HSE06 run on cubic Mg₆NiO₈ (Fm3̄m), neutral Liᵢ center, 60-atom host supercell finished: computed width of the largest electronic gap close to EF = 2.171 eV, computed electronic gap between occupied and empty levels = 2.171 eV, total spin magnetic moment of the cell = 1 μ_B, largest local spin magnetic moment μ_spin = 0.892 μ_B
DSH run on rhombohedral MgTe (R3̄m) finished: computed width of the largest electronic gap close to EF = 3.335 eV, computed electronic gap between occupied and empty levels = 3.335 eV; vs lab value: MgTe (F-43m): band gap = 3.6 eV
HSE06 run on K2NiF4-type Ca2SiO4 (I4/mmm), Mo substituting for Si, 1 in 5 finished: computed width of the largest electronic gap close to EF = 1.914 eV, computed electronic gap between occupied and empty levels = 1.690 eV, total spin magnetic moment of the cell = 2 μ_B, largest local spin magnetic moment μ_spin = 1.583 μ_B
r2SCAN run on trigonal BaBe₂ZnB₂O₆F₂ (P3̄), neutral B_Be center, 42-atom host supercell finished: computed width of the largest electronic gap close to EF = 5.637 eV, computed electronic gap between occupied and empty levels = 0.000 eV
Hartree-Fock run on trigonal Al₃P₂Sb (P3m1) finished: computed width of the largest electronic gap close to EF = 6.273 eV, computed electronic gap between occupied and empty levels = 6.273 eV
r2SCAN0 run on wurtzstannite Cu₂ZnSiSe₄ finished: computed width of the largest electronic gap close to EF = 2.704 eV, computed electronic gap between occupied and empty levels = 2.704 eV; vs lab value: band gap = 2.2 eV (wurtz-stannite, indirect, E parallel to c, extrapolated to 0 K)
HSE06 run on monoclinic Cs₂TeO₂F₄ (C2/m) finished: computed width of the largest electronic gap close to EF = 5.233 eV, computed electronic gap between occupied and empty levels = 5.233 eV
r2SCAN0 run on rock-salt CdS (Fm3̄m), Er_Cd center, substitution level 1/16 (remark: doubtful) finished: computed width of the largest electronic gap close to EF = 1.083 eV, computed electronic gap between occupied and empty levels = 0.000 eV, total spin magnetic moment of the cell = 2.75 μ_B, largest local spin magnetic moment μ_spin = 2.700 μ_B; vs lab value: undoped CdS (phase not stated): band gap = 2.42 eV (direct, bulk)
CAM-B3LYP run on monoclinic Lu₂Ge₂O₇ (C2/m), S_O center (site 3 of 3), substitution level 1/21 finished: computed width of the largest electronic gap close to EF = 7.607 eV, computed electronic gap between occupied and empty levels = 7.607 eV
HSEsol run on Ruddlesden-Popper Ba₂ZrO₄ (I4/mmm), S_O center (next to 2 Zr), substitution level 1/20 finished: computed width of the largest electronic gap close to EF = 4.118 eV, computed electronic gap between occupied and empty levels = 4.118 eV
DD-r2SCANH run on orthorhombic Cs₅HBr₄ (Fmmm), Se_Br center (site 2 of 2), substitution level 1/12 (remark: doubtful: the cells may differ in a second way, such as a distortion that only some of them made, so their differences needn't come from the stated change) finished: computed width of the largest electronic gap close to EF = 2.395 eV
r2SCAN0 run on orthorhombic RaSr₃S₄ (Cmmm) finished: computed width of the largest electronic gap close to EF = 4.257 eV, computed electronic gap between occupied and empty levels = 4.257 eV